Simulation summary

Formula; Symmetry; Case; Functional; Remark; Magnetic moment [μB/atom]; observed
manganese phosphide (MnP); Pnma; -; revPBE; -; 0.74; saturation moment per atom 0.65 μB (saturation moment per Mn atom)
Co-Al-Fe compound Co4Al3Fe; P4/mmm; +3% equibiaxial strain in (100); rev-vdW-DF2; -; 0.67; -
barium iron hafnium oxide (BaFe2HfO6); P4/mmm; -; revTPSS; -; 0.24; -
iron mercury aluminum silicide (FeHg3Al9Si5); P-62m; -; GGA-PBE; -; 0.00; -
cubic perovskite CaO3V; -; -; GGA-PBE; doubtful; 0.07; -
RuWO5; I4mm; -; r²SCAN; -; 0.22; -
titanium vanadium oxide (TiVO4); I-4m2; uniaxially strained by +2.4% along [001]; GGA-PBE; -; 0.17; -
VSnS4; P2/m; +1.6% uniaxial strain along [001]; LDA; -; 0.08; -
Mn-Sn compound Mn3Sn; P6_3/mmc; -; revPBE; -; 1.23; -
Lu12Ni2In3; I4/mmm; -; GGA-PBE; -; 0.00; -
cobalt indium germanide (Co6InGe6); P6/mmm; -; GGA-PBE; -; 0.00; -
manganese(II) sulfide (MnS); R-3m; uniaxially strained by +1.6% along [0001]; revPBE+U; -; 0.00; -
Fe-Ru-Ni compound Fe2Ru3Ni3; Pmmm; uniaxially strained by +2.4% along [010]; GGA-PBE; -; 0.79; -
Mn-Fe-Pd-Pt compound MnFe2Pd4Pt5; Pmm2; -; revPBE; -; 1.09; -
manganese sulfide (Mn3S4); Fd-3m; +1.2% equibiaxial strain in (111); GGA-PBE; -; 0.43; -
Co2FeAl; P4/mmm; -; GGA-PBE; -; 1.27; Co2FeAl (Fm-3m): saturation moment per atom 1.35 μB (polycrystal, 4.2 K, SQUID magnetometry)
manganese telluride (MnTe); I-4m2; -; GGA-PBEsol; -; 0.00; -
Ca-Zr-Co-Ni compound CaZrCo5Ni5; Cmm2; -; GGA-PBE; -; 0.68; -
Ag-Ir-Co compound AgIrCo2; P4/mmm; -; GGA-PBE; -; 1.14; -
barium chromium tin oxide (Ba4Cr3SnO12); C2/m; -; PBE+U; -; 0.10; -
HfTaNi; Amm2; -; GGA-PBE; -; 0.00; -
manganese bromide (MnBr2); C2/m; +0.8% equibiaxial strain in (001); rVV10; -; 0.00; -
Cr-Fe-Ni-Zn compound CrFeNiZn; P4mm; -; optB86b-vdW; -; 1.51; -
Fe6PtCo; P4/mmm; +3% biaxial strain in the (110) plane, other dimensions held; GGA-PBEsol; -; 2.31; -
ZnMnSeS; P3m1; -1.6% biaxial strain in the (0001) plane; GGA-PBE; -; 1.25; -
Fe5Co6Pt2Ni; P4mm; +3% uniaxial strain along [110], other dimensions held; GGA-PBEsol; -; 1.81; -
W-Mo-Co compound WMoCo6; P-6m2; under an applied pressure of 5 GPa; r²SCAN; -; 0.41; -
Mn-Au compound MnAu; Pm-3m; -; LAK; not the ground state; 2.18; -
vanadium tin telluride (VSnTe4); P2/m; -; vdW-DF-cx; not the ground state; 0.15; -
CFeO2Pb; P4/mmm; -; LAK; -; 0.38; -
tungsten vanadium oxide (WVO4); I-4m2; starting from the F222 structure; LAK; -; 0.47; -
bismuth titanium chromium oxide (Bi2Ti2Cr2O11); C2/m; -; r²SCAN; -; 0.23; -